| crystal | space group | case | theory | remark | result | measured |
|---|---|---|---|---|---|---|
| orthorhombic Sr2CdO3 | Immm | neutral Cd_Sr center, 30-atom host supercell | r²SCAN+D4 | - | calculated maximum bandgap in the neighbourhood of the Fermi energy 2.141 eV; calculated HOMO-LUMO gap 2.141 eV | - |
| tetragonal AgInGeS4 | I-4 | Al_In center, 1 of 5 replaced | DFT-r2SCAN | - | calculated maximum bandgap in the neighbourhood of the Fermi energy 2.085 eV; calculated HOMO-LUMO gap 2.085 eV | - |
| cubic LiScIrSb | F-43m | - | DFT-HSE06 | - | calculated maximum bandgap in the neighbourhood of the Fermi energy 1.495 eV; calculated HOMO-LUMO gap 1.495 eV | - |
| orthorhombic Mg2MnGaN4 | Pmn2_1 | neutral Ga_Mn center, 32-atom host supercell | B3LYP | doubtful | calculated maximum bandgap in the neighbourhood of the Fermi energy 1.210 eV | - |
| Mn2InTaO6 | R3 | N substituting for O (site 1 of 2), 1 in 24 | GW (G0W0@r²SCAN) | - | calculated maximum bandgap in the neighbourhood of the Fermi energy 2.878 eV; calculated HOMO-LUMO gap 2.878 eV | - |
| NaAlF4 | P21/m | Zn substituting for Al, 1 in 4 | rMS-RPBEl | - | calculated maximum bandgap in the neighbourhood of the Fermi energy 7.105 eV; calculated HOMO-LUMO gap 0.183 eV | - |
| monoclinic ordered Cd0.25Zn0.75Se | Cm | - | N12-SX | - | calculated maximum bandgap in the neighbourhood of the Fermi energy 2.127 eV; calculated HOMO-LUMO gap 2.127 eV | Cd0.25Zn0.75Se (alloy, F-43m): band gap = 2.46 eV (film, 15 K, photoluminescence) |
| monoclinic TlGe3SbTe5 | Cm | neutral Tl_i center, 30-atom host supercell | DFT-HSE06 | - | calculated maximum bandgap in the neighbourhood of the Fermi energy 0.250 eV; calculated HOMO-LUMO gap 0.000 eV | - |
| orthorhombic FeCl4 (iron(IV) chloride) | Cmmm | - | DFT-HSE06 | - | calculated maximum bandgap in the neighbourhood of the Fermi energy 0.835 eV; calculated HOMO-LUMO gap 0.000 eV; largest local magnetic moment (spin contribution) 3.610 μB | - |
| tetragonal Cs2CuAuCl2Br4 | I4/mmm | - | SCAN+rVV10 | - | calculated maximum bandgap in the neighbourhood of the Fermi energy 1.628 eV; calculated HOMO-LUMO gap 0.640 eV | - |
| orthorhombic Cd3SeTe2 | C222 | - | B3LYP | - | calculated maximum bandgap in the neighbourhood of the Fermi energy 1.450 eV; calculated HOMO-LUMO gap 1.450 eV | - |
| rhombohedral BaNiSe2O8 | R-3 | neutral V_O center (3-fold site), 36-atom host supercell | DFT-HSE06 | - | calculated maximum bandgap in the neighbourhood of the Fermi energy 4.387 eV; calculated HOMO-LUMO gap 4.387 eV; net spin magnetic moment per cell 6 μB; largest local magnetic moment (spin contribution) 1.772 μB | - |